First-principles data

At the PET-OMAD-S (machine-learned potential) level, N1 Sb1 V2 (P63/mmc) shows a volume of 13 Å³ per atom. According to GAM, SrO2 (strontium peroxide) (Cmcm) (ε_[100] = -3%, uniaxial) (remark: without LO-TO splitting) has a highest zone-center phonon of 829 cm⁻¹. Experimentally, unstrained SrO2 (I4/mmm) has a highest zone-centre phonon of 865 cm⁻¹ (powder, Raman). According to HSE12s, InGaBAlAs4 (Pm) has a calculated smallest direct gap of 0.482 eV and a hole mass (harmonic mean over directions) of 0.130 m_e. At the DFT-PBEsol level, tetragonal YC2 (I4/mmm) (+2% biaxial strain in the (001) plane) shows a lowest optical phonon at the zone centre (negative if imaginary) of 305.2 cm⁻¹.